compound, symmetry, case, functional, remark, calculated band-gap energy [eV], expt.
SiSe2, I-42d, "(110) surface, 10.6 Å film", r2SCAN, -, 2.25, bulk SiSe2 (phase not stated): band gap = 2.4 eV
SnSi₂, "Imm2, #44", -, PBEsol, -, 0.20, -
NbWS4, -, sheet, LDA, -, 0.00, -
In₃AsSb₂, "Imm2, #44", -, PBE, -, 0.00, -
HfTaNbC3, Imm2, "(010) surface, 9.0 Å film", PBE, -, 0.00, -
PbSnSeTe, "R3m, #160", "(11-20)-oriented surface, 6.7 Å thick layer", PBE0@PBE, -, 1.47, -
MnFe₂, "P-3m1, #164", "(0001)-oriented surface, 9.7 Å thick layer", PBEsol, doubtful, 0.00, -
Al₆P₃Sb₂As, "C2, #5", -, PBE0@PBE, -, 2.07, -
HfS₂, -, two-dimensional crystal, HSE06, -, 1.97, -
K₂GeF₆, "P-3m1, #164", -, HSE06@PBE, -, 8.46, -
BaNiS₂, "P4/nmm, #129", "(100)-oriented surface, 4.3 Å thick layer", PBE, -, 0.00, -
Be, P63/mmc, "(11-20) surface, 6.8 Å film", PBEsol, -, 0.00, "bulk Be (P63/mmc): band gap = 0 eV (a metal, no gap)"
α-quartz SiO₂, "P3₂21, #154", "(0001)-oriented surface, 7.3 Å thick layer", HSE06@PBE, -, 5.55, "bulk SiO2 (hexagonal, P3121): band gap = 8.9 eV (direct)"
ferroelectric LiTaO₃, -, -, r²SCAN0, -, 6.35, band gap = 4.7 eV
Li₂CaSiO₄, "I-42m, #121", "(100)-oriented surface, 7.6 Å thick layer", HSE06@PBE, -, 5.37, -
HfPtBi, "I4mm, #107", "(110)-oriented surface, 7.2 Å thick layer", PBE, -, 0.00, -
InGa₂P₃, "Cmc2₁, #36", "(110)-oriented surface, 11.6 Å thick layer", LDA, -, 1.45, -
α-GeTe, R3m, "(11-20) surface, 4.2 Å film", HSE06@PBE, -, 0.97, bulk GeTe (R3m): optical gap = 0.5 eV
Cs2TiPCl, P-6m2, -, HSE06, -, 0.00, -
Li₃Cl₂I, "I4/mmm, #139", -, PBE0@PBE, -, 6.30, -
KO₃Cl, "Pnma, #62", "(100)-oriented surface, 20.7 Å thick layer", HSE06@PBE, -, 6.91, bulk KO3Cl (P21/m): band gap = 8.0 eV (reflection and photoemission yield spectra)
zincblende NbN, "F-43m, #216", "(110)-oriented surface, 13.5 Å thick layer", r2SCAN, -, 0.00, "bulk NbN (Fm-3m): band gap = 0 eV (a metal, no gap)"
C54 TiSi2, Fddd, "(010) surface, 6.1 Å film", PBEsol, -, 0.00, "bulk TiSi2 (Fddd): band gap = 0 eV (a metal, no gap)"
MoTeSe, "C2/m, #12", -, HSE06@PBE, -, 1.18, -